DFT results

formula	symmetry	case	functional	result	measured
In4Sb	P-3m1	constrained to the In4Bi lattice	r2SCAN	calculated E_gap 0.00 eV	-
LaNiO6Br	P312	spins 120° spiral	HSE06	maximum spin magnetic moment on a single atom 1.681 Bohr magnetons	-
Ga2Ni4YLa	P-6m2	-	PBEsol	electronic DOS in a window of about ±0.2 eV centered on the Fermi energy 0.622 states/eV per atom; isotropic shear modulus μ (Hill approximation) 37.98 GPa; VRH Young's modulus 100.5 GPa; stiffness matrix element C11 191.1 GPa; stiffness matrix element C12 88.00 GPa; stiffness matrix element C13 57.70 GPa	-
Au5Ag3Ti4	I4mm	30% unlike-species pairs, I4mm ordering	vdW-DF3-opt2	electronic DOS in a window of about ±0.4 eV centered on the Fermi energy 0.454 states/eV per atom	-
CuRbC2	P42/mmc	-	r2SCAN	average volume per atom 25.0 A^3/atom	volume = 25.13 Å³/atom (diffraction)
Ga2CdPtBa	I-4m2	ε_[110] = -0.75%, uniaxial	r2SCAN	average transverse strain 0.325 %	-
SbGa3P2As2	Cm	-	GFN1-xTB (tight binding)	lowest optical phonon frequency at Γ (imaginary shown as negative) 43.27 cm^-1	-
ordered Cd0.125Hg0.875S0.625Se0.375	P3m1	-	PBEsol	average volume per atom 26.7 A^3/atom	-